zinc-blende GaSb in F-43m (+3% biaxial strain in the (110) plane, other dimensions held) was studied in HSE06 (remark: doubtful: the result may have an error that comes from the set-up or the analysis), where its computed band gap equals 0.24 eV. In the lab, unstrained GaSb (zinc blende, F-43m) shows a band gap of 0.73 eV (300 K, direct). Within HSE06+D3(BJ), 3R-NbS₂ (biaxially strained by +0.5% in the (0001) plane) is found to have a computed band gap of 0.00 eV. In the lab, unstrained NbS2 (P63/mmc) shows a band gap of 0 eV (a metal, no gap).